hexagonal ZnTe (space group P6_3mc), biaxial ε∥ = -2.4%, (10-10) plane by CHGNet 0.3.0 (machine-learned potential) => mean atomic volume 29 Å^3/atom [expt.: unstrained ZnTe (P63mc): volume = 27.59 Å³/atom (diffraction)]
NbWS5 (space group P2_1/m) by r²SCAN+rVV10 => mean atomic volume 19 Å^3/atom
Sr3MoSe6 (space group C2/m) by HSE06 hybrid DFT (remark: doubtful: a missing or small moment may come from starting with too little spin, or none) => calculated band gap 0.0 eV
AgMnTe2 (space group Cm) by MACE-MPA-0 (machine-learned potential) (remark: doubtful) => bulk modulus 42 GPa
Nb2Co4Pt3 (space group P-3m1) by DFT (PBEsol) => mean atomic volume 13 Å^3/atom
CoNi2CuSn4 (space group P3m1), +1.12% shear strain between [0001] and [11-20] by r2SCAN meta-GGA => ⟨dNN⟩ 2.548 Å, minimum first-shell coordination distance d_min of Ni 2.506 Å, maximum first-shell bond length around nickel 2.637 Å
wurtzite LiBr by DFT (PBEsol) => minimum optical phonon frequency ω_min at the Γ point (imaginary modes negative) 43.12 1/cm, average electronic part of the relative permittivity 2.845, direction-averaged n(0) 1.687, optical anisotropy Δn (ne − no) 0.013 [expt.: LiBr (Fm-3m): electronic permittivity = 3.2 (table mostly at 300 K), refractive index = 1.784 (at 589 nm, 298 K)]
CdHg3S2Te2 (space group R3m), -2% uniaxial strain along [1-100] by MS-PBEl => mean atomic volume 31 Å^3/atom
Cd3HgTe4 (space group R3m) by Stillinger-Weber (force field) => mean atomic volume 34 Å^3/atom
B20 MnSi, pressurized to 5 GPa by DFT (PBEsol) => lattice parameter a 4.439 Å, D_calc 6.306 g cm⁻³, ⟨dNN⟩ 2.246 Å, minimum first-shell coordination distance d_min of Mn 2.246 Å, maximum first-shell bond length around manganese 2.723 Å, relative change in volume ΔV/V0 -2.160 % [expt.: MnSi (P213) at ambient pressure: a = 4.56 Å, density = 5.85 g/cm³ (X-ray)]
NiCu10Al3 (space group P3m1), pressurized to 8 GPa by EAM (force field) => mean atomic volume 12 Å^3/atom
Fe5Ge (space group P4/mmm) by r²SCAN+SOC => average DOS within approximately ±0.2 eV of the Fermi level 0.535 states/eV per atom, max. atomic spin moment ms 2.836 μ_B, maximum magnitude of the site-projected orbital moment 0.047 μ_B